Computed values

PBE+U gives K2Mn3GaO8 in C2/m a formation energy per atom of -1.83 eV atom⁻¹.

SevenNet-l3i5 (machine-learned potential) gives Ag2InGaTe4 in Fmm2, no. 42 an energy per atom referenced to the I-4 atomic arrangement of 5.509 meV per atom.

PBE+D3(BJ) gives ZnO in P42/mnm a bulk modulus of 125 GPa. In the lab, ZnO (hexagonal, P63mc) shows a bulk modulus of 143.5 GPa (single crystal, 293 K, Reuss value from single-crystal elastic constants).

SevenNet-l3i5 (machine-learned potential) gives Co4GeSi3 in R3 a frequency of the lowest Γ-point optical mode (negative values denote imaginary frequencies) of 155.1 1/cm.

LAK gives NiIn2SnO6 in P-6m2 (+2.4% biaxial strain in the (0001) plane) a calculated band-gap energy of 0.00 eV.

MACE-MPA-0 (machine-learned potential) predicts that rock-salt CdTe has an arithmetic mean of the Voigt and Reuss shear moduli of 18.98 GPa, a VRH-averaged elastic modulus E of 49.82 GPa, an energy relative to wurtzite of 179.9 meV per atom, a Poisson's ratio (Hill) of 0.312, a polycrystalline longitudinal elastic wave velocity v_l of 3.180 km s⁻¹ and a polycrystalline transverse sound velocity of 1.662 km s⁻¹. In experiments on CdTe (F-43m), the shear modulus is 14.2 GPa, the Young's modulus is 38.4 GPa and the Poisson's ratio is 0.4. In experiments on CdTe (zincblende, F-43m), the longitudinal speed of sound is 3.4 km/s (300 K) and the transverse speed of sound is 1.7 km/s (300 K).

GGA-PBE predicts that RhCo in P-6m2, no. 187 (-2.4% biaxial strain in the (10-10) plane) has a magnetic moment per atom of 1.17 μB/atom.

PBE0@PBE gives Mg2CdZnO4 in P3m1, no. 156 (+2.25% shear strain between [1-100] and [0001]) a calculated band-gap energy of 3.14 eV.

GGA-PBE gives MnP-type FeP in Pnma, no. 62 (-2% biaxial strain in the (010) plane) an a-axis lattice constant of 5.056 Å, a length of lattice vector b of 3.110 Å, a length of lattice vector c of 5.656 Å, a ρ of 6.486 g/cm³, a ⟨d_NN⟩ of 2.203 Å and a smallest first-neighbour distance of phosphorus of 2.203 Å. When FeP (orthorhombic MnP-type, Pnma) is measured, a = 5.203, b = 3.108, c = 5.802 Å (Pnma setting, powder X-ray diffraction, on the paper's own axes). When unstrained FeP (MnP type, Pnma) is measured, the density is 6.07 g/cm³ (298 K).

GGA-PBE predicts that Sc3AlN4 in Pm-3m has a cell volume per atom of 10.9 Å³ per atom.

GGA-PBE gives RuPtPdNi in Pmmm (on the lattice of FePtPdNi) a DOS within ~0.2 eV of E_F of 1.495 states/eV per atom, a Fermi-surface average of v_F of 3.011 10⁵ m/s and a maximum site-projected spin moment of 0.000 Bohr magnetons.

GGA-PBEsol predicts that ordered In0.5Ga0.5As in P3m1, no. 156 has a frequency of the lowest Γ-point optical mode (negative values denote imaginary frequencies) of 43.31 1/cm.

GW (G0W0 from LDA) gives perovskite KMgF3 in Pm-3m, no. 221 (+2% biaxial strain in the (001) plane) a calculated band-gap energy of 11.43 eV.

PET-OMAD-S (machine-learned potential) gives InGa2P3 in P3m1 (at 1.5 GPa) a cell volume per atom of 21.4 Å³ per atom.

GGA-PBE predicts that FePt2Ni in P4/mmm, no. 123 has a DOS within ~0.2 eV of E_F of 0.804 states/eV per atom, a Fermi-surface average of v_F of 3.355 10⁵ m/s, a spin polarization near E_F of -53.22 % and a maximum site-projected spin moment of 3.258 Bohr magnetons.

r²SCAN predicts that wurtzite InP in P63mc, no. 186 (-1% uniaxial strain along [0001]) (remark: doubtful) has a ⟨ε_∞⟩ of 9.302. Experiment gives unstrained InP (cubic, F-43m) an electronic permittivity of 9.61.

r2SCAN+rVV10 predicts that CoNiAl2 in P4/mmm has a DOS within ~0.2 eV of E_F of 0.534 states/eV per atom and a Fermi-surface average of v_F of 3.946 10⁵ m/s.

PBE0@PBE predicts that villiaumite (NaF) (+1% uniaxial strain along [110]) has a calculated minimum vertical band gap of 8.979 eV. Experiment gives unstrained NaF (Fm-3m) a band gap of 11.5 eV (approximate value).

r²SCAN gives LaYAl2O6 in R32, no. 155 (-1% uniaxial strain along [0001]) an a-axis lattice constant of 5.327 Å, a length of lattice vector c of 12.77 Å, a ρ of 5.997 g/cm³, a ⟨d_NN⟩ of 1.986 Å, a smallest first-neighbour distance of aluminum of 1.885 Å and a maximum distance from Al to its first-shell neighbors of 1.907 Å.

GW (G0W0 from PBE) predicts that MgZnO2 in P3m1 (+1% biaxial strain in the (0001) plane, other dimensions held) has a calculated band-gap energy of 3.02 eV. Experiment gives Mg0.5Zn0.5O (alloy) a band gap of 4.5 eV (film).

PET-MAD-S 1.6 (machine-learned potential) predicts that RbNaTiF6 in F-43m, no. 216 has a cell volume per atom of 16.0 Å³ per atom.

GGA-PBE gives Ti4Ir7Ge6 in Im-3m, no. 229 (remark: doubtful: it includes the strain energy of another functional's geometry) a formation energy per atom of -0.54 eV atom⁻¹.

GGA-PBEsol predicts that α-Zr has a DOS within ~0.2 eV of E_F of 1.040 states/eV per atom and a Fermi-surface average of v_F of 3.239 10⁵ m/s.

GGA-PBE gives Ba2As2O5 in P21/c, no. 14 a formation energy per atom of -2.08 eV atom⁻¹.

r²SCAN predicts that wurtzite AlN in P63mc (+2.4% shear strain between [0001] and [11-20]) has an orientationally averaged effective hole mass (harmonic average) of 0.718 m0, a strain energy of 2.317 meV per atom and a shear stress τ of 2.978 GPa.

DFT-LDA gives KHfAsCl2 in P-6m2, no. 187 (remark: doubtful) an average electron effective mass of 1.49 m0.

rSCAN gives Al4HfZrC5 in R3m, no. 160 (+2.4% biaxial strain in the (0001) plane) a DOS within ~0.4 eV of E_F of 0.141 states/eV per atom.

PBE+D3 gives cubic K2SiF6 in Fm-3m (+0.8% uniaxial strain along [001]) an average electron effective mass of 0.57 m0.

r²SCAN gives Pb6Se3TeS2 in P2, no. 3 a calculated minimum vertical band gap of 0.709 eV.

r2SCAN+rVV10 gives HfPbSi4N8 in Pm, no. 6 an average electron effective mass of 0.49 m0.

SevenNet-l3i5 (machine-learned potential) gives Cu2InAlO4 in P-3m1, no. 164 a frequency of the lowest Γ-point optical mode (negative values denote imaginary frequencies) of 54.42 1/cm.

GGA-PBE gives ordered Zr0.5Ti0.5Si2 in F222, no. 22 (+1.6% uniaxial strain along [010], other dimensions held) a DOS within ~0.2 eV of E_F of 0.362 states/eV per atom, a strain energy of 2.927 meV per atom and a σ (uniaxial, tension positive) of 4.091 GPa.